Calculations on CoPd (R-3m, No. 166) (under an applied pressure of 9 GPa) with BLYP+SOC yield a density of states within about 0.2 eV of the Fermi level of 1.067 states/eV per atom, a largest spin moment on one atom of 1.808 μB and a largest orbital moment on one atom, in size of 0.096 μB. Experiment gives CoPd (alloy, Fm-3m) at ambient pressure an ordered moment of 2 μB (for Co, neutron diffuse scattering). Calculations on Fe4CoNi3 (P4mm) (+2% biaxial strain in the (100) plane) with DFT (PBEsol) yield a density of states within about 0.2 eV of the Fermi level of 1.015 states/eV per atom, a spin polarisation near the Fermi level of -48.55 %, a largest spin moment on one atom of 2.524 μB, an energy relative to the unstrained cell of 10.44 meV/atom and a mean in-plane stress, positive in tension of 7.944 GPa.